First-principles data

| formula | symmetry | case | theory | remark | result | lab value |
|---|---|---|---|---|---|---|
| Ti2Rh3Cu intermetallic | P-3m1 | - | SOGGA | - | density of states N(E) averaged over approximately E_F ± 0.4 eV 0.432 states/eV per atom | - |
| lanthanum oxide (LaO2) | Immm | (100)-oriented surface, 11.1 Å film | HSE | - | calculated E_g^dir 2.530 eV | - |
| PdNi2Sn | P4/mmm | Cd substituting for Pd, 1 in 8 | HISS | doubtful: the average over energy may be far from the value at the Fermi level itself, and can even change the other way | density of states N(E) averaged over approximately E_F ± 0.4 eV 0.238 states/eV per atom | - |
| FeVO4 | I-4m2 | - | GGA-PBEsol | - | max. atomic spin moment m_s 3.512 μB | FeVO4 (P-1): ordered moment = 4.51 μB (for Fe, the largest of three sites, along the ellipse's major axis, at 2 K, by neutron diffraction) |
| Ga4NPAs2 | P-4m2 | - | r²SCAN+D4 | - | calculated maximum bandgap in the neighbourhood of the Fermi energy 0.416 eV; calculated HOMO-LUMO gap 0.416 eV | - |
| PdPtCu2 intermetallic | P4/mmm | - | DFT-LDA | doubtful: the average over energy may be far from the value at the Fermi level itself, and can even change the other way | density of states N(E) averaged over approximately E_F ± 0.4 eV 1.172 states/eV per atom | - |
| Cd3HgSeTe3 | Cm | - | r²SCAN | - | cell volume per atom 33.7 Å³/atom | - |
| LaY3Sc4Pt8 | I4/mmm | - | GGA-PBEsol | - | calculated E_g 0.00 eV | - |
| Sc4Pd2NiZn | R-3m | Cd substituting for Zn, 1 in 4 | MS-B86bl | - | density of states N(E) averaged over approximately E_F ± 0.4 eV 0.673 states/eV per atom | - |
| Zr4CoNiPt2 | Pm | - | MACE-MPA-0 (machine-learned potential) | - | bulk elastic modulus 141 GPa | - |
| tin silicide (SnSi4) | Cm | B(Si) (site 2 of 5), 1 in 24 | r²SCAN | - | calculated HOMO-LUMO gap 0.000 eV | - |
| Fe14CoNi intermetallic | I4/mmm | - | vdW-DF2 | - | net spin moment 2.30 μB per atom | - |
| Ag3GaAl2 | Pmmn | neutral H interstitial, 24-atom cell | r²SCAN | - | density of states N(E) averaged over approximately E_F ± 0.4 eV 0.212 states/eV per atom | - |
| ruthenium cobalt gallium germanide (RuCoGaGe) | F-43m | (110)-oriented surface, 8.3 Å film | AM05 | doubtful: it includes the strain energy of another functional's geometry | surface energy 1.46 J/m² | - |
| Mo2Al | P-3m1 | - | PET-MAD-S 1.6 (machine-learned potential) | - | frequency of the lowest Γ-point optical mode (negative values denote imaginary frequencies) 233.2 cm⁻¹ | - |
| Ba4SrInAl5 intermetallic | P-6m2 | Y(Ba) (14-fold site), 1 in 12 | r²SCAN | - | unit-cell parameter a 5.993 Å; unit cell dimension c 11.06 Å; mean dopant–neighbour distance over the 14 closest atoms 3.482 Å; relative change in volume per atom -2.970 % | - |
| Ru2RhAl3 | P-3m1 | neutral Rh vacancy, 36-atom cell, from the pure elements | HSE | doubtful: it includes the strain energy of another functional's geometry | energy of formation 3.32 eV | - |
| Ti3Pd4In2 intermetallic | P-3m1 | (10-10)-oriented surface, 7.7 Å film | r²SCAN+D3(BJ) | - | density of states N(E) averaged over approximately E_F ± 0.2 eV 0.772 states/eV per atom; spin polarisation in the vicinity of the Fermi level -3.57 %; max. atomic spin moment m_s 0.888 μB | - |
| K2Na2SeTe | P4mm | - | r²SCAN | - | bulk elastic modulus 20 GPa | - |
| delta-Pd2Al3 | - | Li(Al) (11-fold site), 1 in 18 | r²SCAN+rVV10 | doubtful | energy of substitution 0.88 eV | - |
| AsSeCl | P6_3mc | - | r²SCAN+D3(BJ) | - | CBM effective mass 0.31 mₑ | - |
| Pt4CuAg3Bi8 intermetallic | P-3m1 | - | GGA-PBEsol | - | E_form -0.14 eV atom⁻¹ | - |
| HfMoSn2Se8 | - | sheet | r²SCAN | - | work function Φ 5.73 eV | - |
| Ca2CdAsBi(100) surface | Cmc2_1 | 6.7 Å film | MACE-MPA-0 (machine-learned potential) | - | surface energy 0.66 J/m² | - |
| CuGe2As3(010) surface | Imm2 | 5.9 Å film | r²SCAN | - | avg. NN distance r_NN 2.440 Å; extent of the slab's atomic coordinates along the surface normal 4.453 Å; minimum distance between any two atoms 2.431 Å | - |
| delta-gallium selenide | P6_3mc | - | rev-vdW-DF2 | - | cell volume per atom 25.0 Å³/atom | volume = 24.41 Å³/atom (diffraction) |
| SiGeS2Se2 | P2_1 | - | HSE06+D3 | - | cell volume per atom 27.0 Å³/atom | - |
| Hg2SeTe(100) surface | Pmn2_1 | 9.0 Å film | HSE | - | E_vac − E_VBM 5.58 eV | - |
| Cu2La2O2SSe | P4mm | - | GGA-PBEsol | - | cell volume per atom 16.8 Å³/atom | - |
| Rb3KC4O4 | Amm2 | - | r²SCAN | - | E_form -0.96 eV atom⁻¹ | - |
| Mg4GaSn3 intermetallic | P4/mmm | neutral Ga(Sn) (site 1 of 2), 32-atom cell, from the pure elements | r²SCAN | - | energy of formation -0.08 eV | - |
| MoPt6Ni5 intermetallic | Immm | - | r²SCAN | doubtful | E_form -0.18 eV atom⁻¹ | - |